First-principles data

[DFT-HSE06] NiTi2O5 (space group Cmcm, No. 63), substitutional nitrogen on the oxygen site (next to 1 Ni and 3 Ti), 1 of 30 replaced: calculated HOMO-LUMO energy gap ΔEHL = 1.851 eV, cell spin magnetic moment = 11 μB, maximum site-projected spin moment = 1.725 μB
[MACE-MPA-0 (machine-learned potential)] Sc2IrNi3 (space group R-3m, No. 166), neutral iridium vacancy, pure-element reservoirs, 24-atom supercell: formation energy E_f = 3.0 eV
[r2SCAN+SOC] Ca3Ga4Al2 (space group C2/m, No. 12): density of states within about 0.2 eV of the Fermi energy = 0.342 states/eV per atom
[DFT-PBEsol] Ru2Al3 (space group I4/mmm, No. 139), (110) slab, t_film = 6.5 Å: density of states within about 0.2 eV of the Fermi energy = 0.599 states/eV per atom
[DFT-PBEsol] Fe2Co2Al (space group R-3m, No. 166): total magnetic moment per atom = 1.5 μB per atom
[DFT-HSE06] Rb2VSe5 (space group C2, No. 5) (remark: not the ground state): calculated bandgap energy = 1.0 eV
[DFT-r2SCAN] VSi2 (vanadium disilicide) (space group Fddd, No. 70) (remark: doubtful: the cell's symmetry or starting geometry may have kept it from a lower structure): formation enthalpy = -0.1 eV/atom [experiment: VSi2 (P6422): formation enthalpy -112 kJ/mol (give or take 0.021, by high-temperature calorimetry)]
[DFT-r2SCAN] Pt7Ag5 (space group Cm, No. 8), substitutional iron on the platinum site (site 5 of 7), 1 of 21 replaced (remark: doubtful): cell spin magnetic moment = 5.644 μB